[r2SCAN] (101̄0)-oriented Sc₉Mg₃O₂ surface [P3̄m1], top layer half a layer of Sc, then ScMgO, 2 Sc and ScMg: WF = 3.38 eV
[r2SCAN] HfTaCr4 [F-43m], (111) surface, ending in 3 Cr over Hf: WF = 4.96 eV
[r2SCAN] (110)-oriented Sc₆Al₂O surface [Fm3̄m], top layer Sc₂Al₂O, then 4 Sc: WF = 3.31 eV
[r2SCAN+rVV10] (001)-oriented VTe₂ surface [C2/m], top layer Te, then V: WF = 5.18 eV; vs lab value: VTe2 (P-3m1): work function 4.7 eV (film, 1 layer, (001) face, 300 K, synchrotron photoemission)
[r2SCAN] (100)-oriented Sc₆InS₃ surface [P2₁/m], top layer In, then Sc: WF = 3.77 eV
[r2SCAN] (111)-oriented Sc₆Ir₇Al₁₆ surface [Fm3̄m], top layer 3 Al, then Ir₄Al₂: WF = 4.48 eV
[r2SCAN] TiFe2Pt [P4/mmm], (111) surface, ending in TiFe2Pt over TiFe2Pt: WF = 4.72 eV
[r2SCAN] SrAu2Si2 [I4/mmm], (101) surface, ending in Au over Si: WF = 4.85 eV
[r2SCAN] tulameenite (FePt₂Cu), (100) surface, top layer FePt, then PtCu: WF = 5.00 eV
[r2SCAN] SmRh2B2C [I4/mmm], (001) surface, ending in B over 2 Rh: WF = 5.57 eV
[r2SCAN] Mg5Rh [C2/m], (20-1) surface, ending in Mg over Mg and Rh: WF = 3.02 eV
[r2SCAN] TaW [P4/nmm], (001) surface, ending in Ta over W: WF = 4.13 eV
[r2SCAN] (110)-oriented SrCa₂LaIr surface [P4/mmm], top layer SrLaIr, then 2 Ca: WF = 2.81 eV
[r2SCAN] (100)-oriented Y₂Pt₃CuSi₄ surface [P4̄m2], top layer YPt₂Si₂, then YPtCuSi₂: WF = 4.34 eV
[r2SCAN] (101)-oriented Ba₆ZnAl surface [I4/mmm], top layer Ba, then Al: WF = 2.44 eV
[r2SCAN] (101̄0)-oriented Ti₂GaN MAX phase surface, top layer 2 N, then Ti₂Ga: WF = 4.76 eV